DFT results

Formula & Space group & System & Theory & V/N [Å³/atom] & observed \\
\hline
Ag$_{2}$PbO$_{2}$ & C2/c & - & MACE-MPA-0 (machine-learned potential) & 18.8 & volume = 17.30 Å³/atom (diffraction) \\
Ag & Fm-3m & +0.8% [111] uniaxial strain & EAM (force field) & 17.2 & unstrained Ag (Fm-3m): volume = 17.06 Å³/atom (diffraction) \\
NbWS$_{4}$ & Amm2 & - & vdW-DF-cx & 18.4 & - \\
InGa$_{3}$P$_{4}$ & P3m1 & - & vdW-DF3-opt1 & 21.5 & - \\